Simulation summary

[DFT (PBEsol)] AlInScN3 in P3m1, at p = 8 GPa: volume = 10.3 Å³/atom
[DFT-LDA] ZnHg3SnTe5 in R3m: volume = 34.3 Å³/atom
[SCAN+rVV10] PtCaSiGe2 in I4mm, +2.4% equibiaxial strain in (110): volume = 18.9 Å³/atom
[DFT (r2SCAN)] In2NAs in P3m1, +1.5% equibiaxial strain in (10-10): volume = 21.8 Å³/atom
[SevenNet-0 (machine-learned potential)] Ba4As2HBr in R-3m, +1.5% equibiaxial strain in (0001): volume = 35.6 Å³/atom
[DFT (r2SCAN)] Cr2MnMo3V6 in Cmmm: volume = 13.2 Å³/atom
[DFT (r2SCAN)] GaSc2N3 in Pmmm: volume = 10.9 Å³/atom
[PET-OMat-S (machine-learned potential)] ilmenite-type ZnGeO3 in R-3: volume = 10.3 Å³/atom
[hybrid DFT (HSE06)] NiTi2Si in P4/mmm: volume = 13.6 Å³/atom
[PET-OMAD-S (machine-learned potential)] VHf3N4 in Pmm2: volume = 10.7 Å³/atom
[rVV10] OsHCl6 in C2/m, at p = 2 GPa: volume = 20.5 Å³/atom
[r2SCAN+D3(BJ)] AlB2-type MgB2 in P6/mmm: volume = 9.4 Å³/atom; vs experiment: volume 9.68 Å³/atom (diffraction)
[DFT (PBEsol)] Ga2InN3 in Imm2, +2% equibiaxial strain in (100): volume = 13.0 Å³/atom
[PET-MAD-S 1.6 (machine-learned potential)] K4SeSO6 in P3m1, -1% biaxial strain in the (0001) plane: volume = 18.2 Å³/atom
[AM05] SnInF5 in Immm, +0.75% equibiaxial strain in (001): volume = 21.0 Å³/atom
[DFT-LDA] Zr5In in Cmmm: volume = 21.3 Å³/atom
[Stillinger-Weber (force field)] Hg5Se2Te3 in R3m, ε_[1-100] = +1.5%, uniaxial: volume = 31.5 Å³/atom
[MACE-MPA-0 (machine-learned potential)] AlGa2B2N5 in Cm: volume = 8.9 Å³/atom
[rigid-ion Morse (force field)] Sr3Ti2SnO9 in P-3m1, -2.4% uniaxial strain along [11-20]: volume = 12.4 Å³/atom
[hybrid DFT (HSE06)] Mg4S2SeTe in C2/m: volume = 20.3 Å³/atom
[hybrid DFT (HSE06)] RuW5N6 in P-6m2: volume = 10.1 Å³/atom
[PET-OMat-S (machine-learned potential)] AlZn2Sc in P4/mmm: volume = 17.0 Å³/atom
[PET-OMat-S (machine-learned potential)] VTiGe in I4/mmm: volume = 15.2 Å³/atom
[BLYP] YTlSnI6 in P312: volume = 51.7 Å³/atom